DFT results

orthorhombic MoSeTe (#62), nanosheet, 2 monolayers | HSE06 | valence band maximum below the vacuum level 5.3 eV
GeSiO4 (I41md), (110) surface, 6.5 Å film | PBEsol | valence band maximum below the vacuum level 8.5 eV
In₄Ga₂Se₃S₃, nanosheet | PBE | valence band maximum below the vacuum level 6.1 eV
B4 MgO, (101̄0)-oriented surface, 5.7 Å thick | LDA | valence band maximum below the vacuum level 5.9 eV [lab value: MgO (Fm-3m): ionisation energy 9.1 eV (UPS)]
chalcopyrite AgAlTe₂, (110)-oriented surface, 13.2 Å thick | LDA | valence band maximum below the vacuum level 5.5 eV
rhombohedral ordered CdSe₀.₅Te₀.₅ (#160), (112̄0)-oriented surface, 8.9 Å thick | PBEsol | valence band maximum below the vacuum level 5.5 eV
monoclinic ordered Mg₀.₆Zn₀.₄O (#12), (100)-oriented surface, 13.0 Å thick | PBEsol | valence band maximum below the vacuum level 4.2 eV
orthorhombic KC (#71), (100)-oriented surface, 11.7 Å thick | PBEsol | valence band maximum below the vacuum level 3.9 eV
beta-GaS (#194), nanosheet, layer count 1 | vdW-DF2 | valence band maximum below the vacuum level 6.5 eV [lab value: GaS (P63/mmc): ionisation energy 6.5 eV (ultraviolet photoemission in ultrahigh vacuum)]
rhombohedral InAlS₃ (#148), (101̄0)-oriented surface, 7.3 Å thick | LDA | valence band maximum below the vacuum level 6.6 eV
In2GaAlN4 (R3m), (11-20) surface, 5.0 Å film | PBEsol | valence band maximum below the vacuum level 5.1 eV
zinc-blende GaN (F-43m), (110) surface, 9.7 Å film | PBE0@PBE | valence band maximum below the vacuum level 7.0 eV [lab value: GaN (P63mc): ionisation energy 7.5 eV (p-type; sum of electron affinity and band gap)]